Computed values

## chalcopyrite CdGeP2 in I-42d
r²SCAN+SOC results
V/N: 22.4 Å^3/atom
lab value: volume 22.15 Å³/atom (diffraction)

## rhombohedral Al$_2$Cd$_2$O$_5$ in R3m, No. 160
PBEsol results
V/N: 11.7 Å^3/atom

## ZnSn2O5 in Cmcm
rigid-ion Morse (force field) results
V/N: 12.9 Å^3/atom

## rhombohedral Al$_2$N$_5$Sc$_2$Y in R-3m, No. 166
PET-MAD-S 1.6 (machine-learned potential) results
V/N: 10.7 Å^3/atom

## orthorhombic ordered Zr$_{0.5}$Ti$_{0.5}$Si in Pmc2$_1$, No. 26
SevenNet-l3i5 (machine-learned potential) results
V/N: 16.6 Å^3/atom

## monoclinic AsGa$_2$P$_3$SiZn in Cm, No. 8
HISS results
V/N: 20.0 Å^3/atom

## trigonal CsHKP in P3m1, No. 156
BEEF-vdW results
V/N: 34.7 Å^3/atom

## orthorhombic ordered Ge$_{0.5}$Si$_{4.5}$C in Pmm2, No. 25, +0.8% uniaxial strain along [100]
HSEsol results
V/N: 16.3 Å^3/atom